tungsten triselenide (WSe₃) in Pm-3m, cubic | WC | DOS within ~0.2 eV of EF 0.731 states/eV per atom
ordered Si₀.₁₂₅Ge₀.₈₇₅ in Pmm2, orthorhombic, (001) in-plane biaxial strain of +1% | DFT (LDA) | atomic volume 23 Å3/atom
HfTiVN₃ in P-3m1, trigonal, P-3m1-ordered, unlike-pair fraction 33% | DFT (r2SCAN) | atomic volume 10 Å3/atom
Ba₂Cd₂BiAsF₂ in P4mm, tetragonal, (001) in-plane biaxial strain of -0.5% | PET-MAD-S 1.6+D3(BJ) (machine-learned potential) | strain energy 0.252 meV per atom | average in-plane stress (tensile positive) -0.342 GPa
MgCdZn₄O₆ in P3m1, trigonal | revPBE | formation enthalpy -1.5 eV per atom
MnVO₄ in Cmmm, orthorhombic | LAK | calculated energy gap 0.0 eV
cubic zinc telluride, biaxially strained by -3% in the (110) plane, cell otherwise fixed | DFT-PBE | calculated energy gap 1.3 eV; vs experiment: unstrained ZnTe (zinc blende, F-43m): band gap = 2.25 eV
Ga3As2Sb in Imm2, -1% biaxial strain in the (100) plane | MACE-MPA-0+D3(BJ) (machine-learned potential) | strain energy 1.914 meV per atom | average in-plane stress (tensile positive) -1.257 GPa
ordered Hf₀.₅Ti₀.₅O₂ in P-3m1, trigonal | optB88-vdW (remark: doubtful: it includes the strain energy of another functional's geometry) | formation enthalpy -3.3 eV per atom; vs experiment: HfTiO4 (orthorhombic alpha-PbO2 type, disordered, Pbcn): formation enthalpy = -2034 kJ/mol (powder, 298 K, oxide-melt solution calorimetry with tabulated oxide enthalpies)
TiTaNbN3 in Imm2 | PET-MAD-S 1.6 (machine-learned potential) | formation enthalpy -1.4 eV per atom
hexagonal close-packed rhenium | SevenNet-l3i5 (machine-learned potential) | atomic volume 15 Å3/atom; vs experiment: volume = 14.71 Å³/atom (diffraction)
Ta3Mo3Ga2C4 in P3m1 | DFT-PBEsol | crystal density 11.25 g/cm^3 | mean NN distance 2.242 Å | lattice parameter along the a axis 3.062 Å | c lattice constant 18.51 Å | mean bond length between the Ga site and its 12 nearest neighbours 2.917 Å
ordered Sn₀.₂₅Si₀.₇₅O₂ in C2/m, monoclinic | DFT-PBEsol (remark: doubtful: it includes the strain energy of another functional's geometry) | formation enthalpy -2.4 eV per atom
Mg2CdZnTe4 in Cm | MACE-MPA-0 (machine-learned potential) | G_VRH 13.74 GPa | E_VRH 36.54 GPa
Pb₃HfZrTiO₉ in P3m1, trigonal, (0001) in-plane biaxial strain of +2% | PET-MAD-S 1.6 (machine-learned potential) | atomic volume 14 Å3/atom
InGaAl2O6 in Cm, +1% uniaxial strain along [001] | HSE06@PBE | calculated energy gap 4.5 eV
MgHg3S4 in Pm | DFT-PBEsol (remark: doubtful: the gap is so narrow that the bands may be inverted) | average electron effective mass 0.04 m_0
Ga₄Cl₇ in R-3m, rhombohedral, at p = 4 GPa | DFT (r2SCAN) | hole effective mass (harmonic mean over directions) 2.022 m_0
ordered SrHf₀.₅Zr₀.₅O₃ in P4/mmm, tetragonal, constrained to the Ba₂HfZrO₆ lattice | DFT-PBEsol (remark: without LO-TO splitting) | top zone-centre optical mode 746 cm^-1
NaZnAs in P4/nmm, tetragonal, (001) in-plane biaxial strain of +2.25% | SevenNet-l3i5 (machine-learned potential) | strain energy 3.934 meV per atom | average in-plane stress (tensile positive) 1.317 GPa
GeSb₂S₄, nanosheet | DFT (r2SCAN) (remark: doubtful) | ionization potential (IP) 6.2 eV
InGaAsBi in Pmm2 | DFT-PBEsol | bulk modulus B0 48 GPa
Ta₅NbN₆ in Cm, monoclinic | DFT (r2SCAN) | atomic volume 11 Å3/atom
TiWTaC3 in C2/c | PET-OMat-S (machine-learned potential) | atomic volume 11 Å3/atom
WReS3Se in P3m1 | DFT (LDA) | DOS within ~0.2 eV of EF 0.406 states/eV per atom
Hf3TiO8 in I-42m | DFT-PBE | calculated energy gap 3.4 eV
TaNS in P2₁/c, monoclinic | DFT (LDA) | mean bond length between the S site and its 3 nearest neighbours 2.506 Å
SnSi3C4 in P-43m, at 12 GPa | HSE06@PBE | calculated energy gap 2.6 eV
Zr₂N₂O in I4/mmm, tetragonal | SCAN (remark: doubtful) | average electron effective mass 0.37 m_0
β-gallium(II) sulfide in P6₃/mmc, hexagonal, (0001) in-plane biaxial strain of -2.25% | GW (G₀W₀@PBE) | calculated lowest direct band-gap energy E_dir 3.356 eV; vs experiment: unstrained GaS (P63/mmc): smallest direct gap = 2.79 eV (powder, diffuse reflectance)
YFe₂ in P6₃/mmc, hexagonal, in the ferromagnetic phase | DFT-PBE | DOS within ~0.4 eV of EF 1.047 states/eV per atom | spin polarisation near the Fermi level -18.88 % | highest spin magnetic moment among all atomic sites 1.752 μ_B; vs experiment: YFe2 (cubic, Fd-3m): ordered moment = 1.77 μB (for Fe, from net magnetization and neutron Y moment)
TiPt₂Pd in P4mm, tetragonal, constrained to the TiCo₂Pd lattice | EAM (force field) | lowest zone-centre optic mode frequency (negative when imaginary) 115.4 cm^-1